Simulation summary

formula, space group, case, functional, computed E_gap [eV], measured
WSSe, "P-3m1, no. 164", +2.4% [1-100] uniaxial strain, GW (G₀W₀@PBE), 1.10, "WSSe (P3m1): optical gap = 1.9 eV (film, 1 layer, 0 K, photoluminescence)"